HSE06 gives BaMgB2O5 [C2] a lowest zone-centre optic mode frequency (negative when imaginary) of 102.2 cm-1.

optB88-vdW gives Ge2S2SeTe [P3m1] (remark: without LO-TO splitting) a top zone-centre optical mode of 341 cm-1.

SCAN+rVV10 predicts that ordered Mg0.5Cd0.25Hg0.25Se [Pm] (+1.5% biaxial strain in the (100) plane, other dimensions held) has a computed minimum direct energy gap of 1.064 eV.

PBEsol gives Ti2SnO6 [Ima2] (remark: without LO-TO splitting) a top zone-centre optical mode of 952 cm-1.

r²SCAN gives ordered ZrIn0.5Al0.5 [P4/mmm] a unit-cell edge length a of 3.075 Å, a unit-cell parameter c of 8.702 Å, a ρ_calc of 6.545 g/cm3 and an avg. NN distance r_NN of 2.992 Å.

PBEsol gives Sc2Si [I4/mcm] a lowest zone-centre optic mode frequency (negative when imaginary) of 41.16 cm-1.

Measurements on SiO2 (P42/mnm) at ambient pressure find an optical gap of 8.75 eV (single crystal, 290 K, optical absorption threshold). RS-DDH predicts that orthorhombic tridymite (silica) [C2221] (at 1.5 GPa) has a computed minimum direct energy gap of 10.23 eV.

PET-MAD-S 1.6 (machine-learned potential) gives vanadium diphosphide [C2/m] (+0.8% uniaxial strain along [001]) a strain energy per atom of 0.813 meV/atom and an applied uniaxial stress (σ > 0 for tension) of 2.380 GPa.

r²SCAN gives In3PSb2 [I-4m2] a lowest zone-centre optic mode frequency (negative when imaginary) of 39.81 cm-1, an average lattice thermal conductivity at 300 K of 10.67 W/mK, a 300 K lattice thermal conductivity (LTC) transverse to the c axis of 11.51 W/mK, a c-axis κ_lat at 300 K of 9.000 W/mK and an average lattice thermal conductivity of the isotopically pure crystal at 300 K of 10.72 W/mK.

HSE06 predicts that MoAlB4 [P6/mmm] has a mean density of states in a window of roughly ±0.2 eV centred on E_F of 0.289 states/eV per atom, an arithmetic mean of the Voigt and Reuss shear moduli of 137.3 GPa, a Young's modulus (Voigt–Reuss–Hill average) of 347.8 GPa, a stiffness matrix element C11 of 578.0 GPa, a stiffness matrix element C12 of 187.8 GPa and a stiffness matrix element C13 of 70.89 GPa.

r²SCAN predicts that Sc4AsN3 [Pm-3m] has a volume per atom of 13.9 Å3/atom.

r²SCAN predicts that Rb2CaBrClI2 [Immm] (remark: doubtful: the cell and its end members may not have kept one structure) has an energy of mixing ΔE_mix (reference states: Rb2CaCl2I2 and Rb2CaBr2I2, both in space group I4/mmm) of 0.712 meV/atom.

r²SCAN predicts that CaLaAsTe [R3m] (on the lattice of CaLaAsSe) has an avg. NN distance r_NN of 2.985 Å and an average Te-site bond length (6 nearest neighbors) of 3.157 Å.

MS-B86bl gives MoTaW4 [Cmmm] a formation energy of -0.06 eV per atom.

PBEsol predicts that CaLa2Ir [R-3m] has a mean density of states in a window of roughly ±0.2 eV centred on E_F of 1.046 states/eV per atom, a Fermi velocity averaged over the Fermi surface of 2.967 10⁵ m/s, an arithmetic mean of the Voigt and Reuss shear moduli of 11.00 GPa, a Young's modulus (Voigt–Reuss–Hill average) of 28.49 GPa, a stiffness matrix element C11 of 54.03 GPa and a stiffness matrix element C12 of 20.05 GPa.

r²SCAN predicts that Ta4Mo [R-3m] has a bulk resistivity at room temperature of 19.5 μΩ cm.

r2SCAN+rVV10 gives PbTaNbO6 [Cm] a volume per atom of 14.7 Å3/atom.

Measurements on unstrained SO2 (Aea2) find a highest zone-centre phonon of 1322 cm⁻¹ (infrared absorption). r2SCAN+D3(BJ) gives sulfur dioxide [P212121] (+3% shear strain between [001] and [010]) (remark: without LO-TO splitting) a top zone-centre optical mode of 1335 cm-1.

HSE06 gives AuZn3 [Pm-3m] (remark: without LO-TO splitting) a top zone-centre optical mode of 173 cm-1.

DD-PBE0 gives ScZnGaO4 [Imma] a computed minimum direct energy gap of 5.248 eV.

PET-MAD-S 1.6 (machine-learned potential) gives SrInGa [P3m1] (remark: doubtful: it relaxed to a cell whose proportions differ from the given one's by over 8%) a formation energy of -0.58 eV per atom.

PBEsol predicts that Ti4AgAl3 [I4/mmm] has a mean density of states in a window of roughly ±0.2 eV centred on E_F of 0.860 states/eV per atom.

HSE06 predicts that KNa2CuO2 [I4/mmm] has a computed VBM–CBM gap of 3.28 eV.

HSE06 gives Sr3GeO5 [P-43m] (at 15 GPa) a unit-cell edge length a of 5.089 Å, a ρ_calc of 5.234 g/cm3, an avg. NN distance r_NN of 2.039 Å, a shortest O–neighbor distance in the first coordination shell of 1.715 Å, a maximum first-shell bond length around oxygen of 2.692 Å and a volumetric change of -11.89 %.

r²SCAN gives K2YO6I [Fm-3m] a computed minimum direct energy gap of 3.113 eV.

EAM (force field) predicts that Ti2W [I4/mmm] (-1.5% biaxial strain in the (001) plane) (remark: doubtful: it relaxed to a cell whose proportions differ from the given one's by over 8%; without LO-TO splitting) has a top zone-centre optical mode of 273 cm-1.

HSE06 predicts that LaSc2Ga3 [P4/mmm] (-1.6% biaxial strain in the (001) plane) (remark: without LO-TO splitting) has a top zone-centre optical mode of 228 cm-1.

Measurements on In2O3 (cubic bixbyite, Ia-3) find a highest zone-centre phonon of 636.2 cm⁻¹ (single crystal, 10 K, Raman spectroscopy). r²SCAN predicts that indium oxide [C2/m] (remark: without LO-TO splitting) has a top zone-centre optical mode of 644 cm-1.

PBEsol gives CmPd2 [Fd-3m] (remark: not the ground state) a ρ_calc of 13.87 g/cm3, an avg. NN distance r_NN of 2.845 Å, a unit-cell edge length a of 7.609 Å and an average Pd-site bond length (6 nearest neighbors) of 2.690 Å.

TASK predicts that ordered SrS0.5Te0.5 [R-3m] (on the lattice of Ba2STe) has a computed VBM–CBM gap of 3.58 eV.

PBEsol gives TaV5 [P-3m1] a ρ × λ parallel to the c axis of 4.476 10⁻¹⁶ Ω m², a Voigt-Reuss-Hill Poisson ratio ν_VRH of 0.391, a longitudinal acoustic velocity (polycrystalline average) of 5.431 km s⁻¹, a transverse acoustic velocity v_T in polycrystalline form of 2.300 km s⁻¹ and a Debye temperature from elastic constants of 322.8 K.

Measurements on unstrained MnGaGe (P4/nmm) find a saturation moment per atom of 0.5533 μB (4.2 K, saturation magnetization). PBEsol gives MnGaGe [P4/nmm] (+0.75% shear strain between [110] and [001]) a magnetic moment per atom of 0.57 Bohr magnetons per atom.